Ruddlesden-Popper O4Sr2Zr (I4/mmm) | r²SCAN | volume: 16 Å³ per atom
Pd4S (P-421c) | PET-MAD-S 1.6 (machine-learned potential) | volume: 15 Å³ per atom
ClLiNSc (R3m) | GGA-PBEsol | volume: 14 Å³ per atom
Mo3S4Se2 (Cm) | PET-OMAD-S+D3(BJ) (machine-learned potential) | volume: 17 Å³ per atom
strontium silver nickel arsenide SrAgNiAs2 (I-4m2) | PET-OMat-S (machine-learned potential) | volume: 20 Å³ per atom
intermetallic K2Au3 (Immm) | GGA-PBEsol | volume: 26 Å³ per atom; vs experiment: volume 27.04 Å³/atom (diffraction)
rhombohedral CrCl3 (R-3) | vdW-DF-cx | volume: 22 Å³ per atom; vs experiment: CrCl3 (P3212): volume 22.60 Å³/atom (diffraction)
BrCl3Ti (P1) | PBE+D3(BJ) | volume: 26 Å³ per atom
tungsten molybdenum nitride WMoN2 (P3m1) | GGA-PBEsol | volume: 12 Å³ per atom
antimony sulfide (R-3m) | r2SCAN+D4 | volume: 24 Å³ per atom; vs experiment: Sb2S3 (Pnma): volume 24.25 Å³/atom (173 K, diffraction)
ClCs4N (P-43m) | MACE-MPA-0 (machine-learned potential) | volume: 60 Å³ per atom
zinc-blende ZnSe (F-43m) | Stillinger-Weber (force field) | volume: 23 Å³ per atom; vs experiment: volume 22.55 Å³/atom (diffraction)
PdNi2Si6 (Fmmm) | r²SCAN | volume: 14 Å³ per atom
MnFe3N (R-3m) | MACE-MPA-0 (machine-learned potential) | volume: 11 Å³ per atom
argutite (germania) | SevenNet-0 (machine-learned potential) | volume: 10 Å³ per atom; vs experiment: volume 9.23 Å³/atom (diffraction)
monoclinic gallium(III) oxide | PET-OMat-S (machine-learned potential) | volume: 11 Å³ per atom; vs experiment: volume 10.44 Å³/atom (273 K, diffraction)